Computed values

| Crystal | Symmetry | Case | Theory | Remark | Result | measured |
|---|---|---|---|---|---|---|
| Mo2SSe2Te | P3m1 | +1% isotropic strain within the (0001) plane | r2SCAN+rVV10 | - | length of lattice vector a 3.362 Å; c-axis lattice parameter 13.12 Å; ρ 6.590 g/cm3; mean nearest-neighbour distance 2.534 Å; shortest center-to-vertex distance in the Se coordination polyhedron 2.531 Å; maximum first-shell bond length around selenium 2.552 Å | - |
| Sr2PbTiO6 | P4mm | - | r2SCAN | doubtful: it includes the strain energy of another functional's geometry | E_form -2.60 eV per atom | - |
| CoNiP | P4/nmm | - | MACE-MPA-0 (machine-learned potential) | - | E_form -0.45 eV per atom | - |
| ordered ZrS1.25Te0.75 | Pm | same cell size and shape as Pt4S5Te3 | r2SCAN+D3(BJ) | doubtful: a control may not isolate what it is meant to, or may not be quite as described | electronic DOS in a window of about ±0.4 eV centered on the Fermi energy 0.196 states/eV per atom | - |
| SrCaNi4F12 | C2/m | -1% isotropic strain within the (001) plane | r2SCAN | - | net magnetic moment μ 0.44 μ_B/atom | - |
| RuCo2Si4 | R-3m | - | MACE-MPA-0 (machine-learned potential) | - | E_form -0.38 eV per atom | - |
| Fe2Mn | P-3m1 | - | TM | - | E_form 0.07 eV per atom | - |
| La6GdSe8 | Fm-3m | - | PBEsol | - | bulk modulus 65 GPa | - |
| Hg3HfSe2Br6 | P2_1/c | - | PET-OMat-S (machine-learned potential) | - | E_form -0.91 eV per atom | - |
| stannite Cu2CdGeSe4 | I-42m | +1.2% uniaxial strain along [110] | SOGGA | - | strain energy 0.654 meV per atom; uniaxial tensile stress (negative in compression) 0.818 GPa | - |
| Ta5Au7 | C2/m | - | MACE-MPA-0 (machine-learned potential) | - | arithmetic mean of the Voigt and Reuss shear moduli 53.60 GPa; Hill-averaged Young's modulus 147.3 GPa; Poisson's ratio ν_H in the Hill approximation 0.374; longitudinal sound velocity v_l (polycrystalline) 3.834 km/s; transverse sound velocity v_t of the polycrystalline aggregate 1.719 km/s; Debye temperature derived from elastic moduli 222.7 K | - |
| HfW4Se10 | P-3m1 | - | vdW-DF-C09 | doubtful: it includes the strain energy of another functional's geometry | E_form -0.42 eV per atom | - |
| Mn7Ge | Fm-3m | - | TM | - | electronic DOS in a window of about ±0.2 eV centered on the Fermi energy 1.103 states/eV per atom; spin polarisation near the Fermi level -43.62 %; maximum site-projected spin moment 3.530 Bohr magnetons | - |
| LaFe4Al8 | I4/mmm | P = 5 GPa | WC | - | net magnetic moment μ 0.43 μ_B/atom | - |
| stillwellite-type lead borophosphate | - | - | HSE06 | - | lowest photon energy hν with α ≥ 10 μm⁻¹ 6.425 eV; reflectance at 589 nm 8.394 %; refractive index n (λ = 589 nm) 1.816; optical extinction coefficient at a wavelength of 589 nm 0.000; refractive index n (λ = 193 nm) 2.397; optical extinction coefficient at a wavelength of 193 nm 0.146 | - |
| VAu3 | Pm-3m | same cell size and shape as VPt3 | PBEsol | - | electronic DOS in a window of about ±0.2 eV centered on the Fermi energy 0.858 states/eV per atom; Fermi velocity averaged over the Fermi surface 2.665 10⁵ m/s; spin polarisation near the Fermi level 26.84 %; maximum site-projected spin moment 2.522 Bohr magnetons | - |
| ScGa | Pnma | same cell size and shape as ScSi | r2SCAN | - | bulk modulus 122 GPa | - |
| AgCuIn2S4 | I-42m | sheared by +3.38% between the [001] and [110] axes | PET-MAD-S 1.6 (machine-learned potential) | - | strain energy 2.072 meV per atom; σ_shear 0.884 GPa | - |
| Al2Se3S2 | Cm | -2% uniaxial strain parallel to [010] | HSE06 | - | V/N 24.2 Å3/atom | - |
| CoNiIn2 | P3m1 | - | rSCAN | doubtful: it relaxed to a cell whose proportions differ from the given one's by over 8% | net magnetic moment μ 0.56 μ_B/atom | - |
| Li2CdIn | Fm-3m | - | PBEsol | - | bulk modulus 37 GPa | - |
| La2Y3LuO9 | P3m1 | +0.8% isotropic strain within the (10-10) plane | r2SCAN | - | V/N 14.4 Å3/atom | - |
| lead telluride | P6_3/mmc | - | MACE-MPA-0 (machine-learned potential) | without LO-TO splitting | highest-frequency Γ mode without LO–TO splitting 85 cm⁻¹ | PbTe (rocksalt, Fm-3m): highest zone-centre phonon 25.81 cm⁻¹ (single crystal, 100 K, inelastic neutron scattering) |
| Pt2Co3In3 | P-62m | - | r2SCAN | - | net magnetic moment μ 0.67 μ_B/atom | - |